Relaxed structures from a DFT study of SiGe (F-43m) with Mn on 3.12% of the Si sites (7.3×10²⁰ cm⁻³); ordered alloy, periodic array of neutral dopants, at the undoped r2SCAN lattice

They can include metastable forms, forms that only their symmetry keeps from distorting, and reference structures, such as a clean host or a free molecule. Many lattices were held, and may come from another functional.

A doped cell (32 Ge, 1 Mn and 31 Si atoms, net moment 3 μB), relaxed in r2SCAN on the undoped crystal's lattice:
64
Lattice="11.0936 0 0 0 11.0936 0 0 0 11.0936" pbc="T T T"
Ge 8.321 2.777 0.001
Ge 5.55 5.546 0.001
Si 1.389 1.39 1.387
Si 6.932 1.385 1.382
Si 4.16 4.157 1.383
Si 9.715 4.167 1.379
Si 1.39 6.933 1.387
Si 6.939 6.943 1.378
Si 4.165 9.708 1.387
Si 9.708 9.709 1.387
Ge 8.357 5.585 2.737
Ge 8.321 0.004 2.773
Ge -0.001 2.777 2.772
Ge 5.527 2.752 2.751
Ge 2.778 5.547 2.773
Ge 0.01 8.329 2.77
Ge 5.55 8.32 2.774
Ge 2.771 11.09 2.77
Si 4.159 1.385 4.154
Si 9.715 1.383 4.162
Si 1.389 4.161 4.158
Mn 6.955 4.17 4.157
Si 4.159 6.939 4.163
Si 9.717 6.943 4.155
Si 1.391 9.71 4.158
Si 6.936 9.709 4.159
Ge 5.55 0.004 5.544
Ge 2.778 2.776 5.543
Ge 0 5.547 5.543
Ge 2.77 8.327 5.546
Ge 8.32 8.319 5.544
Ge 0.008 11.089 5.547
Ge 8.354 2.744 5.576
Ge 5.523 5.572 5.57
Si 1.389 1.39 6.93
Si 6.94 1.383 6.937
Si 4.159 4.165 6.935
Si 9.715 4.158 6.937
Si 1.389 6.933 6.93
Si 6.931 6.938 6.935
Si 4.164 9.709 6.93
Si 9.707 9.708 6.93
Ge 2.775 0.002 8.318
Ge 0.009 2.773 8.325
Ge 5.551 2.776 8.316
Ge 2.771 5.55 8.324
Ge 8.32 5.547 8.316
Ge 0.001 8.321 8.318
Ge 5.547 8.327 8.324
Ge 8.325 11.089 8.325
Si 4.165 1.39 9.705
Si 9.707 1.391 9.706
Si 1.39 4.163 9.705
Si 6.936 4.161 9.705
Si 4.165 6.933 9.706
Si 9.707 6.933 9.704
Si 1.388 9.708 9.705
Si 6.936 9.709 9.705
Ge 0.002 0.003 11.092
Ge 2.771 2.773 11.086
Ge 0.008 5.55 11.085
Ge 2.776 8.321 11.092
Ge 8.324 8.329 11.085
Ge 5.548 11.09 11.087
